Computed values

BaEuV2O6 in P4/mmm was studied in PET-OMat-S (machine-learned potential), where its C44 equals 86.95 GPa, its Poisson's ratio (Voigt–Reuss–Hill average) equals 0.387, its isotropic aggregate VP equals 5.652 km/s, its transverse acoustic velocity vT in polycrystalline form equals 2.428 km/s and its θD^el equals 352.6 K.
CoSi in P213 (with the lattice vectors of RhSi) was studied in DFT-PBEsol, where its compression modulus equals 30 GPa. Measurements on unstrained CoSi (P213) find a bulk modulus of 207 GPa.
Within MACE-MPA-0 (machine-learned potential), SiGe3 in P3m1 is found to have a V/N of 22.6 A^3/atom.
γ-InSe in R3m was studied in DFT (LDA) (remark: doubtful: it includes the strain energy of another functional's geometry), where its energy per atom referenced to the P63/mmc structure equals -2.02 meV/atom.
TiVGe2Si2 in F222 (applied [001]–[100] shear of +1.12%) was studied in DFT (LDA), where its calculated VBM–CBM gap equals 0.00 eV.
Within r2SCAN+rVV10, Mo2STe3 in Imm2 (+0.5% biaxial strain parallel to (010)) is found to have a maximum first-shell bond length around tellurium of 2.742 Å and a perpendicular strain ε⊥ along the (010) normal of -0.272 %.
Within PBEsol+U, HfZrTi2O8 in P2 is found to have an electron effective mass m* of 0.74 m_e.
Within DFT-PBE, hexagonal TaB2 is found to have an ab-plane ρ × λ of 5.938 10⁻¹⁶ Ω m² and an out-of-plane (c-axis) ρλ product of 5.600 10⁻¹⁶ Ω m².